formula, space group, case, theory, remark, calculated band gap [eV], observed
orthorhombic PdSe₂, -, r2SCAN-optimized structure, r2SCAN0, -, 1.8, "band gap 0.4 eV (orthorhombic, polycrystal, thermal gap, p-type)"
FeTe2O5Br, P21/c, -, PBE+U, -, 1.6, -
spinel CdS₄Tm₂, -, -, DFT-r2SCAN, 4f levels left out, 1.6, band gap 2.4 eV (spinel)
barite (BaO₄S), -, -, RPBE, -, 5.9, -
pyrite-type SiP2, Pa-3, -, OFR2, -, 0.0, SiP2 (phase not stated): band gap 2.0 eV
cubic AgCl₆Cs₂In, -, -, DFT-PBE, -, 1.0, -
monoclinic Hg₃Se₄Tl₂, C2/c, -, MS2, -, 1.3, optical gap 1.57 eV (at an unstated temperature)
orthorhombic LaO₃Sc, Pnma, -, vdW-DF3-opt2, -, 3.9, band gap 6.0 eV (onset of optical conductivity)
epsilon-I₄Te, -, r2SCAN+rVV10 optimized structure, DFT-HSE06, -, 2.2, -
PbCl2-type ThS2, Pnma, -, DFT-HSE06, -, 1.8, -
orthorhombic CdCsSe₃Y, Cmcm, -, DFT-HSE06, -, 3.1, "optical gap 2.54 eV (for light along the 11.1 Å axis, at an unstated temperature, by optical absorption, on a single crystal)"
orthorhombic BaO₈SeV₂, Pnma, -, PBE+U, -, 2.0, "band gap 2.13 eV (powder, UV-vis diffuse reflectance)"